[DFT-PBE] Al4Cu3Ag3La2 [Amm2, No. 38], +1.6% [010] uniaxial strain, lateral dimensions fixed: DOS near EF (about ±0.4 eV) = 0.462 states/eV per atom, strain energy = 1.927 meV/atom, uniaxial tensile stress (negative in compression) = 2.043 GPa
[DFT-PBE] Ba2TiSnO6 [P4/mmm], -3% biaxial strain in the (001) plane (remark: doubtful): strain energy = 25.84 meV/atom
[DFT (LDA)] BiMg2 [P-6m2, No. 187]: formation enthalpy = 0.0 eV/atom
[DFT-PBE] NbTaAg2O6 [R3, No. 146], (11-20)-plane biaxial strain: -1%: lattice parameter c = 13.84 Å, mass per unit volume = 7.838 g/cm^3, ⟨dNN⟩ = 2.029 Å, minimum distance from O to its nearest neighbors = 1.916 Å, longest O–neighbour distance in the first coordination sphere = 2.129 Å, εzz (z normal to the (11-20) plane) = 1.092 %
[DFT (LDA)] Co5Y [P6/mmm, No. 191], (0001)-plane biaxial strain: -0.5%: DOS near EF (about ±0.2 eV) = 1.748 states/eV per atom, spin polarisation in the vicinity of the Fermi level = -63.30 %, maximum site-projected spin moment = 1.399 μ_B [experimental value: unstrained Co5Y (P6/mmm): ordered moment = 1.77 μB (for Co, polarized neutron diffraction)]
[GFN1-xTB (tight binding)] Ga4InBN6 [P3m1, No. 156]: lowest ω_opt(Γ) (< 0 if imaginary) = -78.74 1/cm
[PBE+D3] alpha-Si3N4 [P31c]: computed Eg = 4.7 eV [experimental value: optical gap = 5.6 eV (powder, diffuse reflectance edge)]
[DFT-PBE] Rh2ZnO4 [Fd-3m, No. 227]: lowest ω_opt(Γ) (< 0 if imaginary) = 157.6 1/cm, linear birefringence (e-ray index minus o-ray index) = 0.000
[HSE06@PBE] GeSi5C5Sn [R3, No. 146], (0001) biaxial strain, ε∥ = +2%, ε⊥ = 0: computed minimum vertical band gap = 2.719 eV
[PET-MAD-S 1.6 (machine-learned potential)] δ′-NbN: total energy with respect to the WC structure type = 32.12 meV/atom
[DFT (LDA)] tetragonal VLaO4, (100)-plane biaxial strain: +3%: cell volume per atom = 15 Å^3/atom [experimental value: unstrained VLaO4 (P21/c): volume = 13.91 Å³/atom (diffraction)]
[AM05] Mg2SiGeO6 [Cm, No. 8]: formation enthalpy = -2.4 eV/atom
[DFT (LDA)] SnInAu [Cm, No. 8]: cell volume per atom = 23 Å^3/atom
[PBE+D3(BJ)] ordered In0.5Ga0.5S [R3m, No. 160]: C13 = 12.28 GPa, C33 = 38.07 GPa, C44 = 10.38 GPa
[DFT-PBE] BaTiO3 [Amm2], +3% uniaxial strain along [100]: longest Ti–neighbour distance in the first coordination sphere = 2.196 Å, average strain perpendicular to the loading direction = -1.224 %
[GW (G0W0 from PBE)] BaCaTi2O6 [P4/mmm]: computed Eg = 3.2 eV
[DFT-PBE] Al2Ga4P3As3 [Cm, No. 8]: formation enthalpy = -0.4 eV/atom
[DFT-PBE] zinc-blende ZnS [F-43m]: isotropic shear modulus μ (Hill approximation) = 33.20 GPa, modulus of elasticity (Hill average) = 86.04 GPa, C11 = 97.43 GPa, C12 = 56.56 GPa, C44 = 45.97 GPa [experimental value: shear modulus = 31.5 GPa (295 K, Voigt-Reuss-Hill average of measured elastic constants), Young's modulus = 74.5 GPa (Cleartran grade), C11 = 104.62 GPa (β, single crystal), C12 = 65.3 GPa (cubic, 293 K), C44 = 44.6 GPa (sphalerite, single crystal, 298 K)]
[vdW-DF-cx] TiCuRbN2 [P-4m2, No. 115]: cell volume per atom = 17 Å^3/atom
[DFT-r2SCAN] NbNaN2 [R-3m, No. 166], (0001)-plane biaxial strain: +3%: εzz (z normal to the (0001) plane) = -1.145 %
[GFN1-xTB (tight binding)] ordered AlP0.5As0.5 [P-4m2, No. 115] (remark: without LO-TO splitting): ω_max(Γ) = 389 1/cm
[DFT (LDA)] RbCsGe2Br6 [Pm, No. 6]: formation enthalpy = -1.3 eV/atom
[DFT-PBEsol] PbFe2 [P6_3/mmc, No. 194]: cell volume per atom = 15 Å^3/atom
[DFT-PBE] MnTe [P63/mmc], at 4 GPa: DOS(EF) = 0.914 states/eV per atom, Fermi-surface average of vF = 3.738 10⁵ m/s, spin polarisation in the vicinity of the Fermi level = -31.99 %, maximum site-projected spin moment = 3.509 μ_B [experimental value: MnTe (hexagonal NiAs type, P63/mmc) at ambient pressure: ordered moment = 4.8 μB (for Mn, neutron diffraction)]